Computed values

the silver aluminum gallium telluride Ag2AlGaTe4 (space group I-4) was studied in MS2, where its hole effective mass (harmonic mean over directions) equals 0.228 m0. Within GLLB-SC, the magnesium cadmium zinc sulfide MgCd3Zn2S6 (space group P3m1) (+2% isotropic strain within the (0001) plane) is found to have an electron band mass of 0.20 m0. Co2PtPd (space group Pmmm) was studied in revTPSS, where its net magnetic moment μ equals 1.13 μ_B/atom. C1 Ge1 Sn2 (space group P-4m2) was studied in PET-OMat-S (machine-learned potential), where its mean atomic volume equals 22.7 A^3/atom. Within SCC-DFTB (tight binding), 2H-Ag (+1.5% isotropic strain within the (0001) plane) is found to have an electronic DOS in a window of about ±0.2 eV centered on the Fermi energy of 0.355 states/eV per atom, a Fermi velocity averaged over the Fermi surface of 11.10 10⁵ m/s, a strain energy per atom of 3.498 meV per atom and a mean biaxial stress (tension positive) of 1.888 GPa. Experimentally, unstrained SiC (27-layer polytype, R3m) has a volume of 10.34 Å³/atom (diffraction). 27R-SiC (space group R3m) (+3% uniaxial strain along [0001]) was studied in MACE-MPA-0 (machine-learned potential), where its mean atomic volume equals 10.8 A^3/atom. Within HSE06@PBE, the hafnium tin oxide Hf2SnO6 (space group P-3m1) is found to have a calculated band-gap energy of 4.12 eV. Within DFT (PBEsol), the scandium indium nitride Sc5InN6 (space group C2/m) (+3% isotropic strain within the (001) plane) is found to have a maximum first-shell bond length around scandium of 2.339 Å and a (001) out-of-plane strain of -1.792 %. Within DFT (PBE), the cadmium vanadium oxide Cd2V2O7 (space group C2/m) (-2.4% isotropic strain within the (001) plane) is found to have an electron band mass of 1.56 m0. In experiments on Ni (Fm-3m), the saturation moment per atom is 0.606 μB (at absolute zero). Within WC, Ni (space group Fm-3m) is found to have a net magnetic moment μ of 0.63 μ_B/atom. Within r²SCAN+rVV10, the magnesium aluminum hafnium oxide MgAl2HfO6 (space group P4/mmm) is found to have a frequency of the lowest Γ-point optical mode (negative values denote imaginary frequencies) of -219.4 1/cm. Experimentally, NaS (R-3m) at ambient pressure has a volume of 26.23 Å³/atom (diffraction). Within DFT-LDA, the sodium sulfide NaS (space group P6_3/mmc) (external pressure of 6 GPa) is found to have a mean atomic volume of 18.0 A^3/atom. Within DFT (PBEsol), Al1 As2 Br2 V1 (space group I-4m2) (+3% isotropic strain within the (001) plane) (remark: doubtful) is found to have a cell length a of 5.119 Å, a cell length c of 10.51 Å, a density ρ of 4.672 g/cm³, a mean nearest-neighbor separation of 2.528 Å, a minimum first-shell coordination distance d_min of V of 2.541 Å and a maximum first-shell bond length around vanadium of 2.562 Å. ScRuGa2 (space group Fm-3m) was studied in r²SCAN+SOC, where its heat of formation equals -0.57 eV/atom. P4 Si3 (space group P31c) was studied in HSE06@PBE, where its calculated minimum vertical band gap equals 1.418 eV. A 2D sheet of ordered Hf0.5Zr0.5Se2 (ε_biax = +2% in plane) was studied in PET-MAD-S 1.6 (machine-learned potential) (remark: without LO-TO splitting), where its highest Γ-point phonon frequency equals 233 1/cm. Within DFT-LDA, the lead zirconium titanium oxide Pb2ZrTiO6 (space group P4mm) (remark: doubtful: it includes the strain energy of another functional's geometry) is found to have a ΔE (vs. Pmm2 phase) of -10.94 meV per atom. MnP-type PtGe (space group Pnma) (+1.5% isotropic strain within the (001) plane) was studied in rSCAN, where its electronic DOS in a window of about ±0.2 eV centered on the Fermi energy equals 0.226 states/eV per atom. Cl3 P3 Sr2 Zr2 (space group Amm2) (external pressure of 1 GPa) was studied in DFT (PBE), where its cell length a equals 6.117 Å, its length of lattice vector b equals 6.211 Å, its cell length c equals 12.75 Å, its density ρ equals 3.819 g/cm³, its mean nearest-neighbor separation equals 2.658 Å and its minimum first-shell coordination distance d_min of P equals 2.270 Å. ScInN2 (space group R-3m) (-0.8% uniaxial strain along [0001]) was studied in PET-MAD-S 1.6 (machine-learned potential), where its mean atomic volume equals 11.8 A^3/atom. Within PBE+U, the cesium cadmium nickel fluoride Cs2CdNiF6 (space group P4/mmm) is found to have a cell length a of 4.419 Å and a cell length c of 8.789 Å. CoNiSi2 (space group Pmn21) (-1% biaxial strain in the (100) plane) was studied in GFN1-xTB (tight binding), where its mean atomic volume equals 12.8 A^3/atom. Sc2O2Se (space group I4/mmm) was studied in SevenNet-0 (machine-learned potential), where its mean atomic volume equals 15.0 A^3/atom. Sr3TiV2O9 (space group P-3m1) was studied in r2SCAN meta-GGA, where its highest spin moment of any atom equals 1.610 μB.